monoclinic C20H12F2N4O4 (space group Cc, monoclinic)
functional: PBEsol0
remark: doubtful: the cells may differ in a second way, such as a distortion that only some of them made, so their differences needn't come from the stated change
calculated lowest direct bandgap: 3.022 eV

monoclinic tin oxalate (space group C2/c, monoclinic)
functional: r2SCAN+rVV10
volume per atom: 13.2 Å3/atom

tetragonal RbSbV2O6 (space group I-42m, tetragonal)
functional: r2SCAN meta-GGA
ΔH_f: -2.04 eV/atom

inverse perovskite Sc3InN, at 1.5 GPa
functional: r2SCAN meta-GGA
volume per atom: 17.6 Å3/atom
experimental value: Sc3InN (Pm-3m) at ambient pressure: volume 17.60 Å³/atom (diffraction)

monoclinic AuPTe (space group Cm, monoclinic), +2.4% uniaxial strain along [010]
functional: HSE06 hybrid DFT
remark: doubtful
average Fermi velocity: 7.535 10⁵ m/s

Ni2CuGa (space group P4/mmm)
functional: DFT-LDA
ΔH_f: -0.32 eV/atom

tetragonal B7NP6 (space group I-4m2, tetragonal), +3% biaxial strain in the (001) plane, other dimensions held
functional: r2SCAN meta-GGA
effective mass of electrons: 0.35 mₑ

orthorhombic Cs2CuMnI5Cl (space group Fmm2, orthorhombic), spins parallel
functional: HSE06 hybrid DFT
highest spin magnetic moment among all atomic sites: 4.199 μB

triclinic CrAs2S4 (space group P-1, triclinic)
functional: DFT (PBEsol)
ΔH_f: -0.20 eV/atom

CH3F (space group P21/c)
functional: HSE06+D3
volume per atom: 9.1 Å3/atom

Sn2Ge5Si (space group Pmm2)
functional: HSE06 hybrid DFT
calculated energy band gap: 0.34 eV

trigonal SnGeSi (space group P-3m1, trigonal)
functional: DFT (PBEsol)
ΔH_f: 0.14 eV/atom

tetragonal CeBiTe (space group P4/nmm, tetragonal), -4.5% biaxial strain in the (100) plane, other dimensions held
functional: DFT (PBEsol)
calculated energy band gap: 0.00 eV

MoTlCl6 (space group Fm-3m)
functional: LAK
mean density of states in a window of roughly ±0.2 eV centred on E_F: 0.970 states/eV per atom
spin polarisation of the electronic states near the Fermi level: 100 %
highest spin magnetic moment among all atomic sites: 0.985 μB

β-PbO2 (space group P42/mnm), +0.5% biaxial strain in the (110) plane
functional: r2SCAN meta-GGA
calculated energy band gap: 0.00 eV
experimental value: unstrained PbO2 (β, P42/mnm): optical gap 1.7 eV

InAl3P4 (space group Amm2), +1% biaxial strain in the (100) plane
functional: DFT (PBEsol)
remark: without LO-TO splitting
top zone-centre optical mode: 420 cm⁻¹